DFT results

SnSi2CGe2 (Imm2) by GGA-PBE → cell volume per atom 19.9 A^3/atom
SnSSe (C2) by PET-OMAD-S (machine-learned potential) → formation energy from the elements -0.39 eV atom⁻¹
AlB2N3 (Imm2), +1.5% shear strain between [010] and [001] by GGA-PBE → theoretical minimum direct band gap 3.288 eV
Zn3S2Se (P63mc) by PET-OMat-S (machine-learned potential) → cell volume per atom 21.3 A^3/atom
Ba2FeNbO6 (barium ferroniobate) (P4/mmm), P4/mmm order with 67% unlike pairs by revTPSS → total magnetic moment per atom 0.46 μB/atom
TaNBr (Cmmm) by GGA-PBEsol → DOS within ~0.2 eV of EF 0.445 states/eV per atom
Sc3InAl2N6 (Cm), -1.5% biaxial strain in the (001) plane by GGA-PBEsol → d_max from In to its first coordination shell 2.292 Å, strain perpendicular to the (001) plane 0.638 %
ordered W0.75Mo0.25Te2 (Pm), at 8 GPa by PBE+D3(BJ) → d_max from W to its first coordination shell 2.819 Å, ΔV/V0 -10.21 %
BaTiO3 (barium metatitanate) (Cmcm), at 4 GPa by SevenNet-0 (machine-learned potential) → cell volume per atom 13.2 A^3/atom; vs expt.: BaTiO3 (R3m) at ambient pressure: volume 12.83 Å³/atom (diffraction)
Sr2ZrTiO6 (P4/mmm), at 2 GPa by GGA-PBEsol → theoretical band-gap energy 1.84 eV
YAl2GaN4 (Cmmm), +1.5% biaxial strain in the (010) plane by GGA-PBE → energy difference ΔE with respect to the unstrained lattice 2.932 meV atom⁻¹, average in-plane stress (tensile positive) 2.960 GPa
BaSeO4 (F-43m) by MACE-MPA-0 (machine-learned potential) → formation energy from the elements -1.65 eV atom⁻¹; vs expt.: BaSeO4 (Pnma): formation enthalpy -1144 kJ/mol (298.15 K, calorimetry of Selivanova et al.)
LaPb3 (Pm-3m), on the lattice of LaSn3 by GGA-PBE (remark: without LO-TO splitting) → top zone-centre optical mode 133 1/cm
ZrSn3O8 (P2), on the lattice of Sn3GeO8 by GGA-PBEsol → me* 0.33 mₑ
GaS (gallium monosulfide) (I4/mcm) by WC (remark: doubtful: it includes the strain energy of another functional's geometry) → formation energy from the elements -0.49 eV atom⁻¹; vs expt.: GaS (P63/mmc): formation enthalpy -209.2 kJ/mol (298.15 K)
HgTe (mercury(II) telluride) (P6_3mc) by r²SCAN → wavenumber of the lowest-lying optical phonon at the Brillouin zone centre (negative if imaginary) 20.41 1/cm
ZrTaNbVC4 (R3m), +2% biaxial strain in the (0001) plane by PET-OMat-S (machine-learned potential) → energy difference ΔE with respect to the unstrained lattice 13.57 meV atom⁻¹, average in-plane stress (tensile positive) 9.515 GPa
MnFe3 (Cmmm) by MEAM (force field) → cell volume per atom 11.9 A^3/atom
rhombohedral lanthanum aluminium oxide, +2% biaxial strain in the (0001) plane by PET-OMat-S+D3(BJ) (machine-learned potential) → cell volume per atom 11.2 A^3/atom; vs expt.: unstrained LaAlO3 (R-3c): volume 10.85 Å³/atom (diffraction)
ordered Zr0.25Ti0.75WSi2 (Pm), -0.75% uniaxial strain along [100] by GGA-PBE → total magnetic moment per atom 0.00 μB/atom
YRh3C (Pm-3m), +1.5% uniaxial strain along [111] by PET-OMAD-S (machine-learned potential) → energy difference ΔE with respect to the unstrained lattice 1.942 meV atom⁻¹, uniaxial stress (tension positive) 2.989 GPa
CaInNH2 (P-6m2) by PBE+D3(BJ) → D_calc 2.929 g/cc, average nearest-neighbor distance 2.190 Å, unit cell dimension a 3.534 Å, unit cell dimension c 8.961 Å, mean In-site bond distance (CN = 3) 2.040 Å
ordered In0.5Al0.5Sb (P-4m2) by GGA-PBEsol → ΔE relative to the F-43m configuration -6.357 meV atom⁻¹
ordered W0.5Mo0.5SSe (Pm), +1.5% biaxial strain in the (001) plane by PBE+D3(BJ) → theoretical band-gap energy 0.69 eV; vs expt.: W0.5Mo0.5SSe (alloy, P63/mmc): optical gap 1.74 eV (nanostructure, UV-Vis absorbance)
BaFe2PAs (I4mm), +1.5% biaxial strain in the (110) plane by GGA-PBEsol → theoretical band-gap energy 0.00 eV
ScAsSe2Te, nanosheet, on the lattice of ScSbSe2Te by GGA-PBEsol → average nearest-neighbor distance 2.731 Å, thickness between the outermost atoms 6.184 Å, mean As-site bond distance (CN = 6) 2.821 Å
ZnAg2Ge (Fm-3m), on the lattice of LiAg2Ge by SCAN → theoretical band-gap energy 0.00 eV
PbSe, sheet by rVV10 → reciprocal of the direction-averaged inverse hole effective mass 0.134 mₑ
PdZnPb2O6 (R3) by PW91 → reciprocal of the direction-averaged inverse hole effective mass 1.483 mₑ
TiWO5 (Amm2) by GGA-PBEsol → formation energy from the elements -2.49 eV atom⁻¹
HfNbC2 (C2/c) by PET-OMat-S (machine-learned potential) → compression modulus 257 GPa
Cr3C (Pnma) by GGA-PBEsol → DOS within ~0.4 eV of EF 0.846 states/eV per atom